First-principles data

HfVGa intermetallic (Imma, #74) was studied in r2SCAN+rVV10, where its weighted surface energy of the Wulff shape equals 2.278 J/m², its particle flatness (Wulff model) equals 1.03, its elongation of the Wulff shape equals 1.01, its sphericity of the equilibrium crystal shape equals 0.97 and its formation energy E_f of 5 nm NPs equals -0.118 eV atom⁻¹.
Within hybrid DFT (HSE06), the magnesium mercury telluride MgHgTe2 (R3m, #160) is found to have a theoretical Eg^dir of 1.03 eV.
TmZr5 (P-62m) was studied in DFT (r2SCAN), where its volume per atom equals 24.3 Å^3/atom.
Within DFT (r2SCAN), BaSiF6 (R-3m, #166) is found to have a B0 of 62 GPa.
BaCuSeF (P4/nmm, #129) was studied in DFT (r2SCAN), where its mass density equals 6.08 g/cm³, its energy above the convex hull of competing phases equals -26 meV per atom and its cohesion energy equals 4.58 eV atom⁻¹.
Within r2SCAN+rVV10, the (100) facet of calcium zirconium nitride CaZr3N4 (I4/mmm, #139) is found to have a work function φ of 1.89 eV.
The (116) facet of PrGa2Al2 intermetallic (I4/mmm, #139) was studied in DFT (r2SCAN), where its surface energy γ equals 0.88 J/m².
Within DFT (r2SCAN), the chromium telluride Cr3Te4 (C2/m, #12) is found to have a volume per atom of 25.1 Å^3/atom.
Within the study of a defect (r2SCAN, against HSE06's band edges), interstitial O in GaAlSbAs (R3m) is found to have a formation energy of the defect with the Fermi level at mid-gap, under growth conditions that favour it of 2.96 eV and an interstitial E_f at EF = Eg/2 (elemental chemical potential) of -2.01 eV.
ZrSe2 (P-3m1) was studied in vdW-DF-cx, where its volume per atom equals 24.6 Å^3/atom.
Within DFT (r2SCAN), the rubidium zinc bromide RbZnBr3 (P2_1, #4) is found to have a net magnetization of 0.00 μB/atom.
Within DFT (r2SCAN), the scandium aluminum oxide Sc4Al2O (I4/mmm, #139) is found to have a B0 of 85 GPa.
Within DFT (r2SCAN), the (21-31) facet of gadolinium iridium boride GdIr3B2 (P6/mmm, #191) is found to have a work function φ of 4.28 eV.
When Cu2GeSe3 (Cc) is measured, the formation enthalpy is -173.9 kJ/mol, or -0.3004 eV/atom (powder, 298 K, EMF with a solid Cu+ electrolyte). Cu2GeSe3 (Cc, #9) was studied in DFT (r2SCAN), where its formation enthalpy equals -0.29 eV atom⁻¹.
Within DFT (r2SCAN), the (116) surface of TaAl2 (I41/amd) is found to have a surface energy γ of 1.39 J/m².
Within r2SCAN+rVV10, the yttrium hafnium nitride Y4HfN5 (I4/m, #87) is found to have a mass density of 7.28 g/cm³, an energy above the convex hull of competing phases of 13 meV per atom, a cohesion energy of 6.85 eV atom⁻¹ and a density of states at the Fermi level of 0.14 per eV per atom.